| formula | space group | case | method | calculated energy band gap [eV] | experimental value |
|---|---|---|---|---|---|
| cubic BeCo2O4 | Fd-3m | - | HSEsol | 4.0 | - |
| hexagonal InGa3N4 | P63mc | - | DFT (r2SCAN) | 1.5 | In0.25Ga0.75N (alloy, wurtzite, P63mc): band gap 2.71 eV (film, spectroscopic ellipsometry) |
| Cs2O | P42/mnm | - | hybrid DFT (HSE06) | 1.1 | Cs2O (R-3m): band gap 2.0 eV (n-type) |
| Li7CN2 | P4/mmm | - | DFT (r2SCAN) | 0.0 | - |
| RuBeSi | I4mm | - | hybrid DFT (HSE06) | 0.5 | - |
| TiCu3Al | Cmcm | - | DFT (r2SCAN) | 0.0 | - |
| tetragonal ScMnRh2 | P4/mmm | - | DFT (r2SCAN) | 0.0 | - |
| Mg3Zr12N16 | R-3m | - | DFT (r2SCAN) | 0.0 | - |
| tetragonal Al2WN4 | I-42d | - | hybrid DFT (HSE06) | 3.4 | - |
| tetragonal BePt4S5 | P-4m2 | - | hybrid DFT (HSE06) | 1.8 | - |
| monoclinic Hg3Te2I2 | C2 | - | DD-r²SCANH with spin-orbit coupling | 1.7 | Hg3Te2I2 (C2/c): band gap 1.93 eV |
| corundum-type Ti2O3 | - | - | r²SCANh | 0.8 | band gap 0.1 eV (α, approximate value) |
| trigonal SrGe4O9 | P321 | - | hybrid DFT (HSE06) | 5.2 | - |
| trigonal Li6Zn2In4Ga8Se12S5 | P3m1 | start: r²SCAN | GW (G0W0@r²SCAN) | 1.9 | - |
| SrCaPbSe3 | I4mm | - | hybrid DFT (HSE06) | 1.7 | - |
| orthorhombic ScOBr | Pnma | - | hybrid DFT (HSE06) | 4.6 | - |